Simulation summary

With LDA, we obtain for rhombohedral PbHfO3 (No. 160) a cell volume per atom of 13.6 Å³ per atom. Measurements on PbHfO3 (Pbam) find a volume of 14.12 Å³/atom (diffraction).
With SCAN, we obtain for tetragonal Al3P2As (No. 119) a calculated smallest direct gap of 2.204 eV.
Calculations on PtPdSe4 (P21/c) with optB86b-vdW (remark: doubtful: it includes the strain energy of another functional's geometry) yield an E_form of -0.23 eV atom⁻¹.
With DD-PBE0, we obtain for monoclinic FrAgCu2Se2 (No. 12) ((010) biaxial strain, ε = -1%) a calculated smallest direct gap of 3.127 eV.
With PET-OMat-S (machine-learned potential), we obtain for HgMnSeTe (P3m1) (remark: not the ground state) a lowest Γ-point phonon frequency excluding acoustic modes (imaginary reported as negative) of 15.22 cm⁻¹.
Calculations on orthorhombic ordered Rb0.5Li0.5Br (No. 71) with r2SCAN yield a maximum distance from Br to its first-shell neighbors of 2.572 Å.
With HSE06, we obtain for orthorhombic ordered K0.5Rb0.5AgO2 (No. 38) (2.5 GPa) a calculated smallest direct gap of 2.893 eV.
With r2SCAN, we obtain for orthorhombic ordered BaSi0.5Ge0.5 (No. 38) a density ρ of 4.821 g/cm³, a mean nearest-neighbour distance of 3.003 Å, a unit-cell parameter a of 4.230 Å, a unit-cell edge length b of 5.082 Å, a lattice parameter c of 12.03 Å and a mean Si-site bond distance (CN = 2) of 2.574 Å.
Calculations on trigonal CsAgSiF6 (No. 149) with PBEsol yield a bulk modulus of 25 GPa.
With RS-DDH+SOC, we obtain for trigonal Ba3HfZrTiO9 (No. 156) a calculated band gap of 4.51 eV.
Calculations on orthorhombic TiPt2 (No. 63) with MACE-MPA-0 (machine-learned potential) yield a lowest Γ-point phonon frequency excluding acoustic modes (imaginary reported as negative) of 64.00 cm⁻¹.
With optPBE-vdW, we obtain for tetragonal AgTlI2 (No. 140) (2 GPa) a calculated band gap of 1.54 eV.
Calculations on tetragonal Zr2InSn (No. 123) with WC yield a DOS within ~0.2 eV of E_F of 0.576 states/eV per atom and a mean Fermi speed of 4.951 10⁵ m/s.
Calculations on Ba2Ag5LaSe5S (Cm) (+1% biaxial strain in the (010) plane) with PBEsol (remark: doubtful) yield a one-third of the trace of the high-frequency dielectric tensor of 8.452 and a n_avg (long-wavelength limit, mean over directions) of 2.907.
With AM05, we obtain for tetragonal MgNiSi (No. 129) an E_form of -0.42 eV atom⁻¹.
Calculations on trigonal BaPtTeO6 (No. 149) with r2SCAN yield an average electron effective mass of 1.45 m_e.
With PBEsol, we obtain for monoclinic Nb6Cr (No. 12) (uniaxial [100] strain of +1%) a DOS within ~0.2 eV of E_F of 1.273 states/eV per atom, a strain energy E_s of 0.463 meV per atom and a σ (uniaxial, tension positive) of 0.786 GPa.
Calculations on GaHBr (C2/m) with r2SCAN yield a calculated band gap of 2.84 eV.
With HSE06, we obtain for Ag2CdGeSeTe3 (Cm) a cell volume per atom of 30.9 Å³ per atom.
Calculations on cubic TaV2Ru (No. 216) with PBEsol yield a lowest Γ-point phonon frequency excluding acoustic modes (imaginary reported as negative) of 204.7 cm⁻¹, an electron-phonon coupling parameter of 0.235 and an electronic mean free path at T = 300 K of 11.54 nm.
With v2-sregTM, we obtain for rhombohedral La2RhTe (No. 166) a DOS within ~0.2 eV of E_F of 0.639 states/eV per atom and a mean Fermi speed of 4.173 10⁵ m/s.
With r2SCAN, we obtain for CaAgP (P63/mmc) a shear modulus (VRH average) of 38.04 GPa, a Young's modulus (Voigt–Reuss–Hill average) of 96.17 GPa, a Poisson's ratio (Voigt–Reuss–Hill average) of 0.264, an aggregate compressional wave velocity V_P of 5.002 km s⁻¹ and a S-wave velocity of the polycrystalline material of 2.832 km s⁻¹.
With PBEsol+D3, we obtain for CaMgGe (F-43m) a cell volume per atom of 24.7 Å³ per atom.
With rev-vdW-DF2, we obtain for orthorhombic ordered Pd3In1.5Ga0.5Mg (No. 65) a calculated band gap of 0.00 eV.